Computed values

## Ruddlesden-Popper Ba2SnO4 (I4/mmm)
r2SCAN+rVV10 results
formation energy: -2.70 eV per atom

## Tl$_{2}$Cu$_{2}$SnS$_{4}$ (Ibam), gap: HSE06, wavelength: 589, thickness: 500
r²SCAN results
theoretical Kane energy of the transition across the least direct gap: 0.00 eV

## TlAuS$_{2}$ (C2/m)
r²SCAN results
density: 6.98 g/cm³
energy above competing phases: 53 meV/atom
cohesive energy: 3.04 eV/atom

## SrIrIn$_{2}$ (Cmcm)
r²SCAN results
density: 8.71 g/cm³
energy above competing phases: -43 meV/atom
cohesive energy: 3.96 eV/atom
states at Fermi level: 0.49 per eV per atom

## Tl$_{2}$ZnGeTe$_{4}$ (I$\bar{4}$2m)
r2SCAN+rVV10 results
density: 7.21 g/cm³
energy above competing phases: -6 meV/atom
cohesive energy: 2.88 eV/atom

## SrCuF4 (I4/mcm)
HSE results
theoretical band gap: 5.54 eV

## Fe$_{12}$ZnN$_{4}$ (Im$\bar{3}$)
r²SCAN results
density: 7.10 g/cm³
energy above competing phases: 73 meV/atom
cohesive energy: 4.52 eV/atom
states at Fermi level: 0.31 per eV per atom

## MgScGaO$_{4}$ (R3m)
r²SCAN results
density: 4.29 g/cm³
energy above competing phases: 47 meV/atom
cohesive energy: 5.80 eV/atom

## thorium oxide difluoride (P$\bar{3}$c1)
r²SCAN results
volume: 13.0 Å³ per atom

## BaAgCuS$_{2}$ (P4/nmm)
r²SCAN results
formation energy: -1.07 eV per atom

## Fe4B6O13 (I-42m)
r2SCAN+U results
shear modulus: 76 GPa
Young's modulus: 202 GPa

## CoFeF$_{6}$ (P2$_{1}$/c)
r2SCAN linear response results
magnon bandwidth by linear response: 82 meV
Curie-Weiss temperature by linear response: -527 K
magnon speed by linear response: 25.2 km/s

## NbCoSi (Pnma)
the RPA on formation and cohesion (on PBEsol's orbitals) results
remark: from ferromagnetic hcp Co
formation energy by the RPA: -0.70 eV per atom

## FeBr$_{2}$F (Immm)
r2SCAN+U+rVV10 results
formation energy: -1.30 eV per atom

## YCo$_{2}$B$_{2}$ (I4/mmm)
GGA-PBE results
volume: 11.9 Å³ per atom
experimental value: volume = 11.84 Å³/atom (diffraction)

## orthorhombic potassium calcium trifluoride (Pnma)
r²SCAN results
bulk modulus: 53 GPa

## BeZnB$_{6}$ (R$\bar{3}$m)
GGA-PBE results
formation energy: 0.32 eV per atom

## Tl2CdF4 (I4/mmm)
HSE results
formation energy: -1.99 eV per atom

## SrIn$_{4}$ (C2/m)
r²SCAN results
spin polarisation of the current, negative for the minority spin: 0.0 %

## TlTaN2 (R-3m)
r2SCAN+rVV10 results
formation energy: -0.65 eV per atom

## SrPt3Be2 (P6/mmm)
r²SCAN results
density: 12.27 g/cm³
cohesive energy: 5.30 eV/atom
states at Fermi level: 0.29 per eV per atom

## ordered CuGa$_{0.5}$Al$_{0.5}$S$_{2}$ (Pmn2$_{1}$)
r²SCAN results
density: 3.96 g/cm³
energy above competing phases: 13 meV/atom
cohesive energy: 4.08 eV/atom

## Sn3Ge2Br8 (P-3m1)
HSE results
theoretical band gap: 0.43 eV

## ScNi4B2 (I41/amd)
r²SCAN results
volume: 10.2 Å³ per atom